[GW (G0W0@LDA)] SnGeTe2 (Cm) (remark: doubtful: the step to a band edge, which was taken from another method's bands, may not hold here): calculated band gap = 0.33 eV
[PBE] InScAl2N4 (P3m1, #156), at 3 GPa: lowest optical phonon at the zone centre (negative if imaginary) = 82.63 cm⁻¹, mean electronic relative permittivity = 5.816
[optB88-vdW] MoWS4 (P-6m2), -1% biaxial strain in the (0001) plane: energy relative to the unstrained cell = 3.265 meV/atom, mean in-plane stress, positive in tension = -2.877 GPa
[PBEsol] Ga2AlPAs2 (Imm2, #44): lattice constant a = 3.962 Å, lattice constant b = 3.962 Å, lattice constant c = 16.74 Å, density = 4.388 g/cm³, mean distance to the nearest neighbour = 2.413 Å
[r²SCAN] MgGeO3 (R32, #155), +0.8% equibiaxial strain in (11-20): strain normal to the (11-20) plane = -0.554 %
[r2SCAN+SOC] Ba3Au2 (R-3, #148), -1% equibiaxial strain in (0001): density of states within about 0.4 eV of the Fermi level = 0.824 states/eV per atom
[PBE] SnBi2Se4, 2D form (remark: doubtful): ionization potential = 5.59 eV
[MACE-MPA-0+D3(BJ) (machine-learned potential)] BiSbTe3, 2D form, -1% in-plane biaxial strain: energy relative to the unstrained cell = 1.424 meV/atom, mean in-plane stress, positive in tension = -0.721 N/m
[PBEsol] Sn2CO2 (I-4m2), at 1.5 GPa: calculated band gap = 0.19 eV
[PET-MAD-S 1.6 (machine-learned potential)] TaO2F (P4/mmm, #123), uniaxial [001] strain of -3.6%, laterally clamped (remark: without LO-TO splitting): highest zone-center phonon = 636 cm-1
[LDA] GaAl2As3 (P-3m1, #164): calculated band gap = 0.00 eV
[optB88-vdW] rock-salt NbN: volume = 11.0 Å³/atom [observed: volume 10.47 Å³/atom (diffraction)]